## hexagonal ordered Hf0.5Ti0.5Ni3 (space group P-6m2)
AM05 results
heat of formation: -0.5 eV per atom

## tetragonal gadolinium nickel borocarbide (GdNi2B2C) (space group I4/mmm)
PBEsol+SOC results
magnetization M: 1.2 Bohr magnetons per atom
observed: saturation moment per atom = 1.2 μB (single crystal, in a saturating field, 1.5 K, extraction magnetometry)

## InBr3 (space group C2/m)
optB88-vdW results
mean atomic volume: 31 Å3/atom
observed: volume = 30.33 Å³/atom (diffraction)

## Al4Ga (space group I4/m)
hybrid DFT (HSE06) results
calculated E_gap: 0.0 eV

## trigonal Nb2TaS2Se4 (space group P3m1)
rVV10 results
heat of formation: -0.9 eV per atom

## monoclinic PtPdLa4Si6 (space group C2)
HSEsol results
calculated E_gap: 0.0 eV

## MnPt5 (space group Cmmm)
DFT (r2SCAN) results
remark: without LO-TO splitting
highest Γ-point phonon frequency: 215 cm^-1

## tetragonal Ag3Ti2Hf (space group P4/mmm)
DFT (r2SCAN) results
remark: without LO-TO splitting
highest Γ-point phonon frequency: 206 cm^-1

## RbCd4P2As (space group R-3m)
hybrid DFT (HSE06) results
calculated E_gap: 0.5 eV

## monoclinic HfSnK2Se4 (space group P2/m)
DFT (PBEsol) results
mean atomic volume: 27 Å3/atom

## trigonal Sn2AuNi2 (space group P3m1), at 12 GPa
DFT-LDA results
calculated E_gap: 0.0 eV

## trigonal Cu2InScO4 (space group P-3m1), 1/1 SL
DFT (PBEsol) results
lattice thermal conductivity (κ_xx + κ_yy + κ_zz)/3 at 300 K: 18.49 W/mK
in-plane (⊥ c) lattice thermal conductivity at 300 K: 17.88 W/mK
phonon thermal conductivity along the c-axis at 300 K: 19.73 W/mK
lattice thermal conductivity (κ_xx + κ_yy + κ_zz)/3 at 300 K with one isotope per element: 18.85 W/mK

## L10 PdMn
SCAN results
density of electronic states g(E) within roughly 0.4 eV on either side of the Fermi level: 0.403 states/eV per atom
max. atomic spin moment m_s: 4.180 μB
observed: PdMn (CuAuI type, P4/mmm): ordered moment = 4.4 μB (for Mn, 298 K, neutron diffraction)

## orthorhombic Nb2TaN3 (space group Imm2)
rev-vdW-DF2 results
remark: doubtful: it includes the strain energy of another functional's geometry
heat of formation: -1.3 eV per atom

## cubic NiAgMo6 (space group Pm-3)
DFT (PBEsol) results
aggregate compressional wave velocity V_P: 5.965 km/s
isotropic aggregate V_S: 2.887 km/s
Debye temperature from elastic constants: 393.3 K

## orthorhombic AuAgLa4Mg6 (space group Fmm2)
DFT (r2SCAN) results
remark: without LO-TO splitting
highest Γ-point phonon frequency: 261 cm^-1

## rhombohedral Al2GaBP4 (space group R3m)
PET-OMat-S (machine-learned potential) results
mean atomic volume: 19 Å3/atom

## zinc-blende ZnSe (space group F-43m)
DD-RSH-CAM results
calculated E_gap: 3.0 eV
observed: band gap = 2.7 eV (p-type)

## tetragonal GaY2Sb4 (space group P-4m2)
DFT (PBEsol) results
remark: without LO-TO splitting
highest Γ-point phonon frequency: 193 cm^-1

## orthorhombic Al5Sb3Se3 (space group Pmm2)
HLE16 results
direction-averaged optical dielectric constant: 6.823
long-wavelength refractive index n_∞ averaged over polarisation directions: 2.612

## trigonal Al3In3P2Sb4 (space group P3m1)
hybrid DFT (HSE06) results
calculated E_gap: 0.2 eV

## orthorhombic PbSi3CGe3 (space group Pmm2), +1.2% (100) biaxial strain
hybrid DFT (HSE06) results
mean atomic volume: 21 Å3/atom

## orthorhombic SnZn2Ti2 (space group Cmmm), cell parameters taken from Sc2Zn2Sn
DFT-LDA results
density of electronic states g(E) within roughly 0.2 eV on either side of the Fermi level: 0.849 states/eV per atom

## monoclinic ordered PbSnSeTe0.5S0.5 (space group Cm)
PET-OMAD-S (machine-learned potential) results
wavenumber of the lowest-lying optical phonon at the Brillouin zone centre (negative if imaginary): 32.35 cm^-1